TiTaRuCu (P4mm) was studied in DFT (PBEsol), where its volume equals 14.5 Å³ per atom.
Within SCAN, zinc-blende CdTe (uniaxially strained by +1% along [001], zero transverse strain) is found to have an energy relative to the unstrained cell of 0.833 meV/atom and a uniaxial stress, positive in tension of 0.521 GPa.
CoNi2Cu (No. 12) was studied in DFT (PBEsol), where its shortest distance from Ni to its first shell of neighbours equals 2.446 Å and its longest distance from Ni to its first shell of neighbours equals 2.506 Å.
Within r2SCAN meta-GGA, PdPtSi2 (No. 31) ((001) in-plane biaxial strain of +1%) is found to have a density of states within about 0.2 eV of the Fermi level of 0.239 states/eV per atom, an energy relative to the unstrained cell of 2.165 meV/atom and a mean in-plane stress, positive in tension of 2.443 GPa.
Within HSE06@PBE, tetragonal HfO2 ((001) in-plane biaxial strain of +2%) is found to have a theoretical band gap of 6.19 eV. Measurements on HfO2 (phase not stated) find a band gap of 5.6 eV (approximate, gate dielectric).
Pt8GeSi7 (No. 8) ((010) in-plane biaxial strain of +1%) was studied in LAK, where its density of states within about 0.4 eV of the Fermi level equals 0.247 states/eV per atom.
Hf3TiS8 (No. 10) was studied in GLLB-SC, where its theoretical smallest direct gap equals 1.025 eV.
TiO2 (Pca21) (on the lattice of ZrO2) was studied in DFT (PBEsol), where its theoretical smallest direct gap equals 2.114 eV. In experiments on unstrained TiO2 (anatase, I41/amd), the smallest direct gap is 3.5 eV.
zinc-blende InP (No. 216) was studied in HSEsol, where its theoretical band gap equals 1.38 eV. Measurements on InP (F-43m) find a band gap of 1.35 eV (300 K).
BaZrGa2Pb2 (No. 38) was studied in DFT (PBE), where its formation energy equals -0.24 eV per atom.
Within DFT (PBE), Cr2MnFe (No. 123) (remark: doubtful) is found to have a volume of 11.3 Å³ per atom.
NbAg (No. 123) was studied in DFT (PBE) (remark: doubtful: it includes the strain energy of another functional's geometry), where its energy relative to the Pmma structure equals -4.58 meV/atom.
NaSbO2 (No. 99) ((110) in-plane biaxial strain of +1%) was studied in DFT (PBEsol) (remark: doubtful), where its theoretical smallest direct gap equals 1.334 eV.
Within PBEsol+U, emplectite CuBiS2 (biaxially strained by +3.6% in the (001) plane, cell otherwise fixed) is found to have an electron effective mass of 0.40 electron masses.
Sb (R-3) was studied in SCAN, where its density of states within about 0.2 eV of the Fermi level equals 0.355 states/eV per atom.
ZrSnO4 (No. 5) was studied in HSE03, where its theoretical smallest direct gap equals 4.041 eV.
La2Ag4AlGa (No. 166) was studied in DFT (PBEsol) (remark: doubtful: it includes the strain energy of another functional's geometry), where its formation energy equals -0.28 eV per atom.
Within r2SCAN meta-GGA, TiNbC2 (No. 123) (biaxially strained by +4.5% in the (001) plane, cell otherwise fixed) is found to have a density of states within about 0.2 eV of the Fermi level of 0.335 states/eV per atom and a mean Fermi velocity of 6.404 10⁵ m/s.
Fe3PtPdNi (No. 38) (uniaxially strained by +1.6% along [100]) was studied in DFT (PBE), where its lattice constant a equals 2.717 Å, its lattice constant b equals 7.316 Å, its lattice constant c equals 15.96 Å, its density equals 11.05 g/cm³, its mean distance to the nearest neighbour equals 2.578 Å and its shortest distance from Fe to its first shell of neighbours equals 2.529 Å.
Within DFT (PBEsol), Pt6Si2Ge (No. 174) (+3.6% shear, axes [0001] and [11-20]) is found to have a density of states within about 0.2 eV of the Fermi level of 0.204 states/eV per atom, an energy relative to the unstrained cell of 5.268 meV/atom and a shear stress of 3.172 GPa.
Within PET-OMat-S (machine-learned potential), ZrNbN2 (No. 187) is found to have a volume of 11.5 Å³ per atom.
Within MACE-MPA-0+D3(BJ) (machine-learned potential), InAuP2O6 (No. 5) is found to have a formation energy of -1.55 eV per atom.
ilmenite-type CdSnO3 was studied in r2SCAN meta-GGA (remark: doubtful: it includes the strain energy of another functional's geometry), where its formation energy equals -1.70 eV per atom.
Within PET-MAD-S 1.6 (machine-learned potential), RuTi (Pm-3m) (on the lattice of RuAl) (remark: without LO-TO splitting) is found to have a highest zone-center phonon of 267 cm⁻¹.
Within r2SCAN+rVV10, TlIn (No. 227) is found to have a density of states within about 0.4 eV of the Fermi level of 0.508 states/eV per atom.
Within GW (G0W0 from LDA), cubic perovskite GeTiO3 (remark: doubtful: the step to a band edge, which was taken from another method's bands, may not hold here) is found to have a theoretical smallest direct gap of 3.370 eV.
Within LAK, Ti2NbVSi8 (No. 21) is found to have a density of states within about 0.4 eV of the Fermi level of 0.286 states/eV per atom.
Within AM05, Rb2PdC2 (P-3m1) is found to have a theoretical smallest direct gap of 1.530 eV. In experiments on it, the smallest direct gap is 2.77 eV (powder, diffuse reflectance).
HfSnO4 (No. 65) (biaxially strained by +2.4% in the (001) plane, cell otherwise fixed) was studied in DFT (PBEsol), where its energy relative to the unstrained cell equals 17.27 meV/atom and its mean in-plane stress, positive in tension equals 9.212 GPa.
Within DFT (PBE), AgReO4 (I41/a) (remark: doubtful) is found to have a hole mass (harmonic mean over directions) of 3.424 m_e.
ScInN2 (No. 164) was studied in HSE06 hybrid DFT, where its theoretical smallest direct gap equals 2.124 eV.
InGa5SbAs5 (No. 156) was studied in r2SCAN meta-GGA, where its volume equals 24.7 Å³ per atom.